We ran rev-vdW-DF2 on W3NbS2Se6 in P3m1 (+3.6% biaxial strain in the (0001) plane) and found that its mean atomic volume is 21.3 Å^3/atom. We ran AM05 on V2CuCdO7 in C2 and found that its maximum spin magnetic moment on a single atom is 0.571 μB. Experiment gives FePd3 (Pm-3m) an ordered moment of 2.73 μB (ordered AuCu3 type, for Fe). When L12 FePd3 in Pm-3m is calculated with vdW-DF, the electronic DOS in a window of about ±0.2 eV centered on the Fermi energy is 0.842 states/eV per atom, the average Fermi velocity is 2.773 10⁵ m/s, the spin polarization ratio near the Fermi energy is -50.81 % and the maximum spin magnetic moment on a single atom is 3.352 μB. When Pb2Cs2Cl3Br3 in Pmm2 is calculated with DFT-r2SCAN, the formation energy is -1.68 eV/atom. We ran DFT-PBE on Hg2Sc3La3C2 in P-4m2 and found that its electronic DOS in a window of about ±0.2 eV centered on the Fermi energy is 0.782 states/eV per atom. In the lab, ZrO2 (P42/nmc) shows a Poisson's ratio of 0.31 (tetragonal, TZP ceramic). We ran DFT (LDA) on t-zirconium(IV) oxide and found that its stiffness matrix element C33 is 350.9 GPa, its stiffness matrix element C44 is 41.18 GPa and its Hill-averaged Poisson ratio is 0.318. We ran DFT-PBE on ZrHf3C2N2 in C2/m (-1.2% biaxial strain in the (001) plane) and found that its cell length a is 10.68 Å, its lattice parameter b is 3.222 Å, its lattice parameter c is 5.679 Å, its ρ_calc is 11.71 g cm⁻³, its average nearest-neighbor distance is 2.263 Å and its shortest Zr–X distance (X in the first shell) is 2.307 Å. When WCo2TeO8 in P2 is calculated with DFT-PBE, the magnetic moment per atom is 0.50 μ_B/atom.